mBEEF gives a Cu-for-Mg substitution (next to 4 Ir, 4 Mg and 3 Si) in Ir2Mg3Si2Zn in #156 (1 out of 12) a density of states within about 0.4 eV of the Fermi level of 0.304 states/eV per atom.
PBEsol predicts that Bi2GaY6 in #157 has a density of states within about 0.4 eV of the Fermi level of 1.386 states/eV per atom.
r²SCAN+rVV10 gives a neutral Ba vacancy in Ba2Sr7 in P-3m1 (36-atom cell) a density of states within about 0.4 eV of the Fermi level of 1.444 states/eV per atom.
r2SCAN predicts that a P-for-As substitution in AsCuGeS in #160 (dopant: P, 6.25%) has a density of states within about 0.4 eV of the Fermi level of 0.089 states/eV per atom.
HSE12 gives AlTa2 in #141 a density of states within about 0.4 eV of the Fermi level of 0.313 states/eV per atom.
rSCAN gives C2SbSc4Sn in #187 a density of states within about 0.4 eV of the Fermi level of 0.309 states/eV per atom.
HISS gives CaGe2LaPd4 in #187 a density of states within about 0.4 eV of the Fermi level of 0.438 states/eV per atom.
r2SCAN gives Bi2La8Sb5Si in #122 (well-separated dopants) a density of states within about 0.4 eV of the Fermi level of 0.472 states/eV per atom and an interaction energy of the pair (negative for attraction) of 0.029 eV.
HSE06 predicts that Cl substituting for S (2-fold site) in InAlS2 in C2/m (1 in 16) has a density of states within about 0.4 eV of the Fermi level of 0.050 states/eV per atom.
r²SCAN+SOC gives a Ti-for-Nb substitution (6-fold site) in B2Nb3 in #127 (1 out of 18) a density of states within about 0.4 eV of the Fermi level of 0.328 states/eV per atom.
PBEsol gives a neutral Te-site vacancy (site 3 of 3) in AsSc5Te5 in #12 (simulation box of 33 atoms) a density of states within about 0.4 eV of the Fermi level of 0.464 states/eV per atom.
r²SCAN+SOC predicts that Cr3Si-type Mo3Sn has a density of states within about 0.4 eV of the Fermi level of 0.554 states/eV per atom.
r2SCAN predicts that Ge3La4 in #220 (remark: doubtful) has a density of states within about 0.4 eV of the Fermi level of 0.395 states/eV per atom.
TM predicts that 2H-Se2Ta has a density of states within about 0.4 eV of the Fermi level of 0.643 states/eV per atom.
HSE06 predicts that In5Pd11 in #10 has a density of states within about 0.4 eV of the Fermi level of 0.224 states/eV per atom.
r²SCAN+SOC predicts that a Cu-for-Ag substitution in AgAl3Ti2 in #12 (1 out of 6) has a density of states within about 0.4 eV of the Fermi level of 0.482 states/eV per atom.
r2SCAN predicts that Sb substituting for Ni in L12 Ni3Fe in Pm-3m (1 in 24) has a density of states within about 0.4 eV of the Fermi level of 0.710 states/eV per atom, a spin polarisation near the Fermi level of -59.28 %, a net spin moment of the cell of 40.94 μB and a largest spin moment on one atom of 3.237 μB.
HSE06 gives a Bi-for-Pt substitution in PtSbTe in #198 (1 out of 8) a density of states within about 0.4 eV of the Fermi level of 0.365 states/eV per atom.
LDA predicts that neutral interstitial H in As3K2Mo3 in #187 (simulation box of 32 atoms) has a density of states within about 0.4 eV of the Fermi level of 0.459 states/eV per atom.
HSE06 predicts that Al5Ni2 in #15 has a density of states within about 0.4 eV of the Fermi level of 0.237 states/eV per atom.
HSE06 predicts that Mn3Si in R-3m has a density of states within about 0.4 eV of the Fermi level of 0.583 states/eV per atom, a spin polarisation near the Fermi level of -52.83 % and a largest spin moment on one atom of 4.292 μB. Experiment gives Mn3Si (Fm-3m) an ordered moment of 1.72 μB (single crystal, for Mn, single-crystal neutron diffraction).
HSE06 gives O3Pt2S5Ti2 in #8 a density of states within about 0.4 eV of the Fermi level of 0.060 states/eV per atom.
r²SCAN+SOC gives an Ag-for-Ti substitution in CoSiTi in #189 (1 out of 9) (remark: doubtful: the average over energy may be far from the value at the Fermi level itself, and can even change the other way) a density of states within about 0.4 eV of the Fermi level of 0.651 states/eV per atom.
PBEsol predicts that a Sn-for-Ga substitution in CaGa2Mg in #123 (1 out of 16) has a density of states within about 0.4 eV of the Fermi level of 0.352 states/eV per atom.
TM gives a Sn-for-Al substitution in Al4NiZn in #70 (1 out of 16) a density of states within about 0.4 eV of the Fermi level of 0.291 states/eV per atom.
PBEsol gives HfTaFe4 in F-43m a density of states within about 0.4 eV of the Fermi level of 1.062 states/eV per atom, a spin polarisation near the Fermi level of -19.50 % and a largest spin moment on one atom of 1.684 μB.
N12 predicts that a neutral O-site vacancy (next to 1 Sn) in La6O12Sn in #148 (simulation box of 38 atoms) has a density of states within about 0.4 eV of the Fermi level of 0.925 states/eV per atom.
r2SCAN predicts that a Sr-for-Ca substitution (next to 6 Au and 2 Pd) in Au5Ca6Pd in #12 (1 out of 18) has a density of states within about 0.4 eV of the Fermi level of 0.552 states/eV per atom.
HSE06 gives ordered RhGe0.75Si0.25 in #6 a density of states within about 0.4 eV of the Fermi level of 0.275 states/eV per atom.
SOGGA predicts that Ru5Pt3 in Cmm2 has a density of states within about 0.4 eV of the Fermi level of 1.210 states/eV per atom.
r2SCAN predicts that AlAu2Y3 in #123 has a density of states within about 0.4 eV of the Fermi level of 0.523 states/eV per atom, a shear modulus (Hill average) of 35.57 GPa, a Young's modulus (Hill average) of 93.27 GPa, an elastic constant C11 of 119.5 GPa, an elastic constant C12 of 62.28 GPa and an elastic constant C13 of 65.11 GPa.
LDA predicts that a Sn-for-Al substitution in AlB2 in #191 (1 out of 8) has a density of states within about 0.4 eV of the Fermi level of 0.148 states/eV per atom.